Q: What does DFT-PBEsol give for CoMn$_{2}$NiP$_{2}$ (Pmn2$_{1}$, no. 31) (under biaxial strain of +4.5% in the (001) plane, other dimensions fixed)?
A: The net moment is 0.90 μB per atom.

Q: What does DFT-PBEsol give for Cu2Al3 (Immm)?
A: The lattice constant a is 2.731 Å, the lattice constant b is 3.623 Å, the lattice constant c is 13.96 Å, the density is 4.999 g/cm³, the mean distance to the nearest neighbour is 2.631 Å and the shortest distance from Al to its first shell of neighbours is 2.623 Å.

Task: estimate the DFT-PBEsol result for a sheet of InSbSeTe2.
Answer: ionization potential 5.09 eV

Q: What does BLYP give for WC-type MoP?
A: The energy of formation is -0.51 eV per atom.

Task: estimate the DFT-PBEsol result for LaLuO$_{6}$Sc$_{2}$ (P4/mmm, no. 123).
Answer: hole mass (harmonic mean over directions) 0.671 m_e

Task: estimate the PW91 result for MgNiO$_{2}$ (R-3m, no. 166) ((0001) plane strained biaxially by -1.2%).
Answer: net moment 0.00 μB per atom

Task: estimate the DFT-r2SCAN result for Ti2Si3C5 (P3m1) (at 8 GPa).
Answer: volume 11.0 Å³ per atom

In the lab, HgS (P3221) shows a bulk modulus of 19.4 GPa (powder, high-pressure X-ray diffraction to 20 GPa).
Task: estimate the DFT-PBE result for rocksalt HgS.
Answer: bulk modulus 67 GPa

Q: What does SevenNet-0 (machine-learned potential) give for AlAs$_{4}$Ga$_{4}$N (R3m, no. 160)?
A: The energy of formation is -0.23 eV per atom.

Q: What does DFT-PBE give for In$_{2}$Ir (Fddd, no. 70) ((010) plane strained biaxially by +0.8%)?
A: The calculated band gap is 0.00 eV.

Q: What does HSE06@PBE give for Li$_{2}$NbO$_{6}$Sb (R3, no. 146) (in the Li$_{2}$NbBiO$_{6}$ lattice)?
A: The calculated smallest direct gap is 4.520 eV.

Task: estimate the WC result for ordered Mg$_{0.5}$Zn$_{0.5}$O (P3m1, no. 156) ((0001) plane strained biaxially by +1%).
Answer: hole mass (harmonic mean over directions) 0.801 m_e

Q: What does vdW-DF-C09 give for Al$_{5}$Mo (P6$_{3}$22, no. 182) (+1% uniaxial strain parallel to [0001])?
A: The density of states within about 0.4 eV of the Fermi level is 0.201 states/eV per atom.

Task: estimate the MEAM (force field) result for MnFe2Ni9 (P4/mmm) (+1.5% biaxial strain in the (001) plane).
Answer: energy relative to the unstrained cell 3.950 meV/atom and mean in-plane stress, positive in tension 3.664 GPa

Task: estimate the DFT-PBE result for Ag6GaSb (P-6m2).
Answer: density of states within about 0.2 eV of the Fermi level 0.274 states/eV per atom

Task: estimate the DFT-PBE result for B$_{2}$HgO$_{6}$Pb$_{2}$ (R-3m, no. 166).
Answer: energy of formation -1.49 eV per atom